Simulation summary

Compound & Symmetry & Case & Theory & Result & measured \\
\hline
LaCuTe2 & P21/c & - & r²SCAN+rVV10 & formation energy -1.19 eV/atom & - \\
SnCa4As4 & #114 & - & HSE06 & calculated band gap 1.33 eV & - \\
Be2SeS & I-42d & - & HSE06+D3 & formation energy -1.06 eV/atom & - \\
Ta2CaF12 & #148 & - & HSE06 & calculated band gap 8.81 eV & - \\
PtBaI & #62 & - & HSE06 & calculated band gap 0.00 eV & - \\
SnPtCoMn & #129 & - & r2SCAN & B_0 167 GPa & - \\
Ba2Ge3SiO10 & Pc & - & HSE06 & calculated band gap 5.35 eV & - \\
ordered SrTe0.5Se0.5 & #166 & - & r2SCAN & magnetic moment per atom 0.00 μB per atom & - \\
Zn8Cd15Mg8PbO32 (001) surface & #12 & - & r2SCAN & surface formation energy 0.66 J m-2 & - \\
Mo4As3S8 & P-3 & - & vdW-DF-cx & magnetic moment per atom 0.00 μB per atom & - \\
Cd3HgTeSe3 (10-11) surface & #160 & - & r²SCAN+rVV10 & surface formation energy 0.37 J m-2 & - \\
LaVO4 & P21/c & no spin & r²SCAN+rVV10 & calculated band gap 3.94 eV & LaVO4 (P21/c): optical gap 3.4 eV (roughly, from a Tauc plot that assumes an indirect gap, at room temperature, by diffuse reflectance, on a polycrystal) \\